Simulation summary

1. HoCoO3 (Pnma): rev-vdW-DF2 formation energy per atom -2.52 eV atom⁻¹
2. Th7Rh3 (P63mc): OFR2 V/N 26.5 Å3/atom; vs expt.: volume = 27.40 Å³/atom (diffraction)
3. xenotime TmPO4: r²SCANh V/N 11.4 Å3/atom; vs expt.: volume = 11.62 Å³/atom (diffraction)
4. σ-Ta2Al: DFT-HSE06 formation energy per atom -0.33 eV atom⁻¹; vs expt.: formation enthalpy = -34.2 kJ/mol (298 K, Knudsen effusion mass spectrometry)
5. orthorhombic perovskite SmFeO3: r²SCAN+D3 V/N 11.5 Å3/atom; vs expt.: volume = 11.64 Å³/atom (296 K, diffraction)
6. Fe2As (P4/nmm): revPBE μ_spin(Fe) 2.54 μB; vs expt.: ordered moment = 1.28 μB (for Fe, 290 K, Fe I site)
7. Tb3Fe5O12 (Ia-3d): revTPSS bulk modulus B_0 159 GPa
8. Heusler Ru2HfSn (Fm-3m): DFT-r2SCAN formation energy per atom -0.70 eV atom⁻¹
9. pyrite-type NiS2: vdW-DF-cx formation energy per atom -0.37 eV atom⁻¹; vs expt.: formation enthalpy = -130 kJ/mol
10. Cs2SnI6 (Fm-3m): MS2 unit-cell edge length a 11.862 Å; vs expt.: a = 11.653 Å (powder, diffraction)
11. Co2B (I4/mcm): BEEF-vdW V/N 8.8 Å3/atom; vs expt.: volume = 8.85 Å³/atom (diffraction)
12. Tm2S3 (Ia-3): DFT-PBE formation energy per atom -2.09 eV atom⁻¹
13. alpha-InCl (P213), at the r2SCAN+rVV10 geometry: G0W0 from r²SCAN, plus r²SCAN's shift by spin-orbit coupling calculated electronic band gap 3.21 eV
14. Eu2O2(SO4) (C2/c): DFT (LDA) longitudinal velocity of sound 5.40 km s⁻¹, transverse speed of sound 2.71 km s⁻¹, characteristic Debye temperature Θ 397 K; vs expt.: Debye temperature = 360 K (powder, calorimetric, common value for Y, La, Eu compounds, ±50 K)
15. AgInTe2 (I-42d): vdW-DF2 formation energy per atom -0.30 eV atom⁻¹; vs expt.: formation enthalpy = -115 kJ/mol, or -0.298 eV per atom (at 298 K, by electromotive force measurements)
16. NbI5 (P-1), at the r2SCAN+rVV10 geometry: CAM-B3LYP calculated electronic band gap 3.74 eV; vs expt.: NbI5 (phase not stated): band gap = 1.0 eV